* NaPZn [P2$_{1}$3]: r²SCAN+rVV10 V/N 20.5 Å³/atom
* ThPtAu [P-6m2]: DFT (r2SCAN) magnetic moment 0.00 μB per atom
* AgBa$_{2}$Sb [Fm-3m]: hybrid DFT (HSE06) calculated minimum vertical gap between the valence and conduction bands 0.90 eV
* ThIrIn5 [P4/mmm]: anisotropic Eliashberg theory in PBEsol superconducting transition temperature from anisotropic Eliashberg theory 0.1 K
* Mg3TeO6 [R3]: r²SCAN, an upper bound potential well depth ΔE of the polar state 42.4 meV/atom, energy barrier for polarization reversal 82.7 meV/atom
* BHfI$_{2}$Zr [P3m1]: optB86b-vdW V/N 23.5 Å³/atom
* K2PdI4 [P4/mmm]: r²SCAN+rVV10 magnetic moment 0.00 μB per atom
* LuN$_{6}$ScW$_{2}$ [C2/c]: r²SCAN+rVV10 ε(0) 16.6
* NbO [Pm-3m]: DFT (r2SCAN) harmonic ρc_v(298 K) from r2SCAN 2.65 MJ/(m³·K)
* BrCl$_{2}$Cs [Pnma]: DFT (r2SCAN) ε$_{∞}$ (r2SCAN) 3.10
* Bi$_{2}$O$_{3}$ [R32]: DFT (r2SCAN) calculated density 8.23 g/cm^3 [measured: Bi2O3 (phase not stated): density 9.044 g/cm³ (from fused basic nitrate)]
* Mg9Se8I2 [P-3m1]: r²SCAN+rVV10 calculated density 4.33 g/cm^3, E$_{coh}$ 3.56 eV per atom
* Br$_{6}$Cu$_{2}$Sn [R-3]: HSE06 with spin-orbit coupling signed inversion gap at the HSE06 level (positive if normal, negative if inverted) 1.15 eV, E$_{g}$ (HSE06+SOC) 1.12 eV, topological bandgap E$_{g}$,topo (HSE06) 0.00 eV
* BaRh [Cmcm]: DFT (r2SCAN) V/N 30.5 Å³/atom
* Mg$_{2}$O$_{6}$SbY [R3]: DFT (r2SCAN) magnetic moment 0.00 μB per atom
* O$_{4}$SmV [P2$_{1}$/c]: DFT (r2SCAN) bulk modulus B 117 GPa [measured: O4SmV (I41/amd): bulk modulus 129 GPa (powder, high-pressure X-ray diffraction in methanol-ethanol-water)]
* CS$_{2}$Y$_{3}$ [P-3m1]: DFT (PBEsol) calculated density 4.99 g/cm^3, DOS at E$_{F}$ 0.24 per eV per atom
* CuRbSe [P6$_{3}$/mmc]: hybrid DFT (HSE06) V/N 26.6 Å³/atom
* DyNaO$_{6}$Ti$_{2}$ [Pmn2$_{1}$]: DFT (r2SCAN) ε(0) 82.9
* delafossite AgScO2 [R-3m], temperature: 300, grain: 20, mass of: Ag, mass: 197.0: Boltzmann equation in r²SCAN, with Ag's mass set to 197 directionally averaged κ$_{L}$ at 300 K from the r2SCAN phonon BTE with one element's mass altered 23.14 W/mK, maximum directional κ$_{L}$ at 300 K from the r2SCAN phonon Boltzmann transport equation with one element's mass modified 25.69 W/mK, lattice thermal conductivity along the least conductive direction at 300 K (BTE, r2SCAN, one element's atomic mass modified) 21.86 W/mK, lattice thermal conductivity anisotropy κ$_{max}$/κ$_{min}$ at 300 K with one element's mass changed (BTE, r2SCAN) 1.18, mean phonon thermal conductivity of the isotopically pure crystal at 300 K from the Boltzmann transport equation in r2SCAN, with the mass of one element altered 23.33 W/mK, mean fractional linewidth ⟨Γ/ω⟩ at T = 300 K from the phonon BTE (r2SCAN, one element assigned a different mass) 3.6 %
* SbYZr [I4/mmm]: DFT (r2SCAN) formation energy per atom -0.94 eV per atom
* Ru$_{2}$Sn$_{2}$Sr [I4/mmm]: DFT (PBEsol) V/N 22.4 Å³/atom
* Na5MgSnSb [Pmmn]: r²SCAN+rVV10 V/N 28.1 Å³/atom
* Bi$_{2}$Sn [P-3m1]: r²SCAN+rVV10 V/N 31.8 Å³/atom